Calculated properties

DFT-PBE predicts that InGaAsSb in R3m (+2% biaxial strain in the (0001) plane) has a mean atomic volume of 31.3 Å^3/atom.
PET-MAD-S 1.6+D3(BJ) (machine-learned potential) predicts that ZrGe2SiO8 in Cmmm, no. 65 (-1.6% biaxial strain parallel to (001)) has a mean atomic volume of 9.5 Å^3/atom.
DFT-PBEsol gives the Sn-Pb compound SnPb in Fm-3m, no. 225 a mean atomic volume of 30.1 Å^3/atom.
SevenNet-0 (machine-learned potential) predicts that TaNb4N5 in R-3m (at 8 GPa) has a mean atomic volume of 10.7 Å^3/atom.
DFT-r2SCAN predicts that K5CuS3 (potassium copper sulfide) in P-62m, no. 189 has a mean atomic volume of 31.7 Å^3/atom.
DFT-PBE gives B1 barium oxide a mean atomic volume of 21.6 Å^3/atom.
DFT-PBEsol gives TiNbGe4 (titanium niobium germanide) in F222, no. 22 a mean atomic volume of 15.7 Å^3/atom.
EAM (force field) predicts that NiMoAl10 in P312 (-1% biaxial strain in the (0001) plane) has a mean atomic volume of 16.2 Å^3/atom.
PBE+D3(BJ) gives TiSn3S7Se in P3m1 (-2.4% uniaxial strain along [1-100]) a mean atomic volume of 21.8 Å^3/atom.
In the lab, CdSe (P63mc) shows a volume of 28.05 Å³/atom (diffraction). revPBE+D3(BJ) predicts that zinc-blende cadmium selenide in F-43m, no. 216 has a mean atomic volume of 28.4 Å^3/atom.
DFT-PBEsol predicts that C3Si5 in Pmm2, no. 25 has a mean atomic volume of 12.7 Å^3/atom.
MACE-MPA-0 (machine-learned potential) predicts that the Fe-Co-Ni compound Fe3CoNi8 in P2/m, no. 10 has a mean atomic volume of 11.2 Å^3/atom.
DFT-PBE predicts that Sn4Ge3 in C2/m (at 4 GPa) has a mean atomic volume of 23.8 Å^3/atom.
DFT-PBEsol gives ordered Ga0.5In1.5O3 in Pm, no. 6 a mean atomic volume of 12.5 Å^3/atom.
As measured, VN (Fm-3m) has a volume of 8.77 Å³/atom (diffraction). GFN1-xTB (tight binding) gives rock-salt vanadium nitride in Fm-3m, no. 225 a mean atomic volume of 8.3 Å^3/atom.
PET-OMAD-S (machine-learned potential) predicts that the Mg-Nb compound MgNb3 in Fm-3m, no. 225 has a mean atomic volume of 17.8 Å^3/atom.
DFT-PBE gives Er3Ni2GeP in Pbcm, no. 57 a mean atomic volume of 18.3 Å^3/atom.
DFT-PBEsol gives the Hf-Ta compound HfTa in Cmmm, no. 65 a mean atomic volume of 19.2 Å^3/atom.
PBE+U gives BaScV2O6 (barium scandium vanadium oxide) in P-1, no. 2 a mean atomic volume of 12.3 Å^3/atom.
GFN1-xTB (tight binding) gives Zr2Pt3S2Se8 in P-3m1, no. 164 (remark: doubtful: it relaxed to a cell whose proportions differ from the given one's by over 8%) a mean atomic volume of 20.0 Å^3/atom.
DFT-r2SCAN gives HfTi3N4 in C2/m (-3% biaxial strain in the (100) plane) a mean atomic volume of 9.7 Å^3/atom.
DFT-PBE gives LuScSi2O7 in C2, no. 5 (-0.8% biaxial strain parallel to (010)) a mean atomic volume of 12.2 Å^3/atom.
MACE-MPA-0 (machine-learned potential) predicts that CoNiB (cobalt nickel boride) in Ima2, no. 46 has a mean atomic volume of 8.7 Å^3/atom.
WC gives zinc-blende Si0.5Ge0.5 a mean atomic volume of 21.4 Å^3/atom.
In the lab, La5Si3 (I4/mcm) shows a volume of 28.05 Å³/atom (diffraction). MACE-MPA-0 (machine-learned potential) gives La5Si3 (lanthanum silicide) in I4/mcm, no. 140 a mean atomic volume of 27.7 Å^3/atom.
DFT-PBE predicts that BaPbTiSnO6 in P42/mmc, no. 131 (uniaxially strained by -0.8% along [001]) has a mean atomic volume of 13.5 Å^3/atom.
Experiment gives S (Fddd) a volume of 25.32 Å³/atom (diffraction). PET-OMAD-S (machine-learned potential) predicts that sulfur (S) in Pmma, no. 51 (remark: doubtful: it relaxed to a cell whose proportions differ from the given one's by over 8%) has a mean atomic volume of 19.9 Å^3/atom.
DFT (LDA) gives MoReSe4 (molybdenum rhenium selenide) in P-6m2, no. 187 a mean atomic volume of 19.0 Å^3/atom.
PET-OMat-S (machine-learned potential) gives ordered Ta0.5Nb0.5N in Pmma, no. 51 (uniaxially strained by +1% along [010]) a mean atomic volume of 10.9 Å^3/atom.
When ScAlO3 (Pnma) is measured, the volume is 9.30 Å³/atom (293 K, diffraction). DFT-PBE predicts that scandium aluminate (ScAlO3) in R3c, no. 161 has a mean atomic volume of 10.0 Å^3/atom.
When ZrSiO4 (I41/amd) is measured, the volume is 10.93 Å³/atom (diffraction). rigid-ion Morse (force field) predicts that ZrSiO4 in F-43m has a mean atomic volume of 24.4 Å^3/atom.
When Ni (Fm-3m) is measured, the volume is 10.94 Å³/atom (293 K, diffraction). DFT-PBE predicts that nickel (Ni) in Fm-3m, no. 225 has a mean atomic volume of 10.9 Å^3/atom.